Calculated properties

Zr2Co2Ni in Immm by DFT-r2SCAN => density 8.000 g/cc, average nearest-neighbour interatomic distance 2.425 Å, unit cell dimension a 3.959 Å, lattice constant b 5.018 Å, cell parameter along the c axis 7.502 Å, ⟨d⟩ from the Ni site to its 4 NNs 2.408 Å
PbSi5C6 in Pmm2 by DFT-r2SCAN => density 5.098 g/cc, average nearest-neighbour interatomic distance 1.911 Å, unit cell dimension a 3.169 Å, lattice constant b 9.587 Å, cell parameter along the c axis 4.500 Å, ⟨d⟩ from the Pb site to its 4 NNs 2.206 Å
Mg-In-Zr-Cu compound MgInZr8Cu2 in No. 139 by DFT-r2SCAN => density 6.560 g/cc, average nearest-neighbour interatomic distance 3.001 Å, unit cell dimension a 4.487 Å, cell parameter along the c axis 25.05 Å, average nearest-neighbor distance around Mg (CN = 12) 3.198 Å, average nearest-neighbor distance around In (CN = 12) 3.198 Å
SnHfSi2O8 in No. 10 by DFT-r2SCAN => density 6.666 g/cc, average nearest-neighbour interatomic distance 1.838 Å, unit cell dimension a 4.511 Å, lattice constant b 2.948 Å, cell parameter along the c axis 9.020 Å, cell angle beta (conventional cell) 91.61 degrees
Pb4PtS4Se in R-3m by DFT-PBEsol => density 8.670 g/cc, average nearest-neighbour interatomic distance 2.816 Å, unit cell dimension a 4.058 Å, cell parameter along the c axis 49.60 Å, ⟨d⟩ from the Pt site to its 6 NNs 2.538 Å
Ta2VC2Si in I4mm by DFT-r2SCAN => density 9.739 g/cc, average nearest-neighbour interatomic distance 2.198 Å, unit cell dimension a 3.000 Å, cell parameter along the c axis 17.62 Å, ⟨d⟩ from the V site to its 5 NNs 2.117 Å
SrIrSn in P4/nmm by DFT-r2SCAN => density 8.607 g/cc, average nearest-neighbour interatomic distance 2.882 Å, unit cell dimension a 4.511 Å, cell parameter along the c axis 7.557 Å, ⟨d⟩ from the Ir site to its 4 NNs 2.689 Å
SnGe2SeTeS in No. 8 by DFT-PBEsol => density 5.738 g/cc, average nearest-neighbour interatomic distance 2.647 Å, unit cell dimension a 22.05 Å, lattice constant b 4.032 Å, cell parameter along the c axis 6.804 Å, cell angle beta (conventional cell) 105.9 degrees
YAu2Tl in Fm-3m by DFT-r2SCAN => density 13.07 g/cc, average nearest-neighbour interatomic distance 3.049 Å, unit cell dimension a 7.041 Å, ⟨d⟩ from the Tl site to its 8 NNs 3.049 Å
SnTi3CGe3 in No. 156 by DFT-r2SCAN => density 5.500 g/cc, average nearest-neighbour interatomic distance 2.354 Å, unit cell dimension a 3.191 Å, cell parameter along the c axis 16.85 Å, mean first-shell distance at the Ti site 2.607 Å
CoNi2Si3P6 in No. 5 by DFT-r2SCAN => density 3.714 g/cc, average nearest-neighbour interatomic distance 2.187 Å, unit cell dimension a 11.90 Å, lattice constant b 4.951 Å, cell parameter along the c axis 7.348 Å, cell angle beta (conventional cell) 112.8 degrees
Cd-La-Y compound Cd4LaY in No. 216 by DFT-r2SCAN => density 7.499 g/cc, average nearest-neighbour interatomic distance 3.151 Å, unit cell dimension a 8.435 Å, ⟨d⟩ from the Cd site to its 6 NNs 2.982 Å
low-temperature orthorhombic NaCN in No. 59 by DFT-HSE06 => density 1.675 g/cc, average nearest-neighbour interatomic distance 1.609 Å, unit cell dimension a 3.640 Å, lattice constant b 5.498 Å, cell parameter along the c axis 4.856 Å, ⟨d⟩ from the Na site to its 8 NNs 2.705 Å [expt.: a = 3.63 Å (neutron diffraction, on the paper's own axes); NaCN (Fm-3m): density 1.6 g/cm³ (298 K)]
copper scandium oxide (CuScO2) in No. 12 by DFT-r2SCAN => density 4.547 g/cc, average nearest-neighbour interatomic distance 1.902 Å, average nearest-neighbor distance around Sc (CN = 6) 2.123 Å
CaTe in P63/mmc by DFT-PBEsol => density 4.417 g/cc, average nearest-neighbour interatomic distance 3.161 Å, unit cell dimension a 4.391 Å, cell parameter along the c axis 7.553 Å, ⟨d⟩ from the Ca site to its 8 NNs 3.315 Å [expt.: CaTe (B1, Fm-3m): density 4.33 g/cm³]
Ti-Ni compound Ti2Ni in No. 139 by DFT-r2SCAN => density 5.920 g/cc, average nearest-neighbour interatomic distance 2.605 Å, unit cell dimension a 2.993 Å, cell parameter along the c axis 9.670 Å, ⟨d⟩ from the Ni site to its 8 NNs 2.605 Å